{"compound": "InGaN2 (11-20) surface", "space_group": "P3m1", "system": "10.1 Å film", "method": "HSE06@PBE", "computed VBM–CBM gap [eV]": 1.6, "experiment": "In0.5Ga0.5N (alloy, wurtzite, P63mc): band gap = 1.75 eV (film, 295 K, optical absorption)"}
{"compound": "GeSi2", "space_group": "P-3m1", "method": "LDA", "computed VBM–CBM gap [eV]": 0.5}
{"compound": "BaSnS2", "space_group": "P2_1/c", "method": "PBE", "computed VBM–CBM gap [eV]": 1.6, "experiment": "band gap = 2.4 eV (monoclinic)"}
{"compound": "CoCu3Al2", "space_group": "R-3m", "system": "(11-20) surface, 3.9 Å film", "method": "PBEsol", "computed VBM–CBM gap [eV]": 0.0}
{"compound": "TaW2Mo (001) surface", "space_group": "C2/c", "system": "6.8 Å film", "method": "r2SCAN+rVV10", "computed VBM–CBM gap [eV]": 0.0}
{"compound": "Al8Te3Se3S2", "space_group": "Pm", "method": "HSE06@PBE", "computed VBM–CBM gap [eV]": 1.6}
{"compound": "D022 TaAl3", "space_group": "I4/mmm", "system": "(100) surface, 7.7 Å film", "method": "PBE", "computed VBM–CBM gap [eV]": 0.0, "experiment": "bulk TaAl3 (I4/mmm): band gap = 0 eV (metallic, no gap)"}
{"compound": "ScInGa2O6", "space_group": "R3", "method": "GW (G0W0 from PBE)", "computed VBM–CBM gap [eV]": 4.3}